Calculated properties

According to GGA-PBEsol, HfZrMo2C4 [C2/m] (-2.4% biaxial strain in the (001) plane) has a volume per atom of 10.8 A^3/atom.
At the PET-OMat-S (machine-learned potential) level, TiIrO₄ [P2₁/c] (uniaxially strained by -0.5% along [001]) shows a volume per atom of 10.9 A^3/atom.
According to GGA-PBEsol, Cd₃SeTe₂ [P3m1] (uniaxially strained by +2% along [0001]) has a volume per atom of 32.5 A^3/atom.
According to r²SCAN, thiospinel CuTi₂S₄ (under biaxial strain of -1% in the (001) plane) has a volume per atom of 17.6 A^3/atom. Measurements on unstrained CuTi2S4 (Fd-3m) find a volume of 17.89 Å³/atom (293 K, diffraction).
At the GGA-PBEsol level, ordered W₀.₃₇₅Mo₀.₆₂₅N [P3m1] (uniaxially strained by +2.4% along [0001]) shows a volume per atom of 10.0 A^3/atom.
According to MACE-MPA-0 (machine-learned potential), RuTa₂NbO₈ [Cmmm] has a volume per atom of 11.8 A^3/atom.
According to SevenNet-l3i5 (machine-learned potential), AgW [Pm3̄m] has a volume per atom of 17.0 A^3/atom.
According to GGA-PBEsol, ordered Ge₀.₅Si₀.₅O₂ [Cmmm] (under biaxial strain of +1% in the (100) plane) has a volume per atom of 8.8 A^3/atom.
According to PET-MAD-S 1.6 (machine-learned potential), Al₂NP [P4/mmm] has a volume per atom of 12.3 A^3/atom.
According to PBE+D3(BJ), gallium monosulfide (GaS) [Fm3̄m] has a volume per atom of 17.6 A^3/atom. When GaS (P63/mmc) is measured, the volume is 21.57 Å³/atom (diffraction).
At the GGA-PBEsol level, SrPbSe2 [R-3m] shows a volume per atom of 29.4 A^3/atom.
According to r²SCAN, CaIn2 [P63/mmc] (-2.4% biaxial strain in the (0001) plane) has a volume per atom of 26.1 A^3/atom.
According to PET-OMat-S (machine-learned potential), rock-salt lead monoselenide has a volume per atom of 30.0 A^3/atom. Experiment gives it a volume of 28.67 Å³/atom (298 K, diffraction).
According to rSCAN, BaSrZr₂O₆ [P4/mmm] (4.5 GPa) has a volume per atom of 14.2 A^3/atom.
At the LDA level, SnS2 [I4/m] shows a volume per atom of 26.5 A^3/atom.
According to SevenNet-0 (machine-learned potential), ordered Ga₀.₇₅Al₀.₂₅P [R3m] has a volume per atom of 20.9 A^3/atom.
At the GGA-PBE level, LiSbSe₂ [I4₁/amd] (under biaxial strain of +0.75% in the (100) plane) shows a volume per atom of 24.4 A^3/atom.
At the PET-OMat-S (machine-learned potential) level, strontium tin oxide (SrSnO₃) [Imma] (uniaxially strained by +0.8% along [100]) shows a volume per atom of 13.9 A^3/atom. Experiment gives unstrained SrSnO3 (Pnma) a volume of 13.13 Å³/atom (diffraction).
At the PET-OMat-S (machine-learned potential) level, hollandite-type KRu₄O₈ (uniaxially strained by +0.5% along [001]) shows a volume per atom of 12.2 A^3/atom. In the lab, unstrained KRu4O8 (I4/m) shows a volume of 11.75 Å³/atom (diffraction).
According to GGA-PBEsol, CO2 [P3221] (at 4 GPa) has a volume per atom of 7.0 A^3/atom. Measurements on CO2 (Pa-3) at ambient pressure find a volume of 14.82 Å³/atom (150 K, diffraction).
At the MACE-MPA-0 (machine-learned potential) level, BaTaO₃ [P4/mmm] (4 GPa) shows a volume per atom of 13.8 A^3/atom.
At the PBE+rVV10L level, 2H-tungsten(IV) telluride [P6₃/mmc] (under biaxial strain of -3% in the (0001) plane) shows a volume per atom of 24.4 A^3/atom.
According to optB88-vdW, SrPbZr2O6 [P4/mmm] has a volume per atom of 14.6 A^3/atom.
According to r²SCAN, ZnCd₂WN₄ [Pc] (under biaxial strain of -0.75% in the (001) plane) has a volume per atom of 14.2 A^3/atom.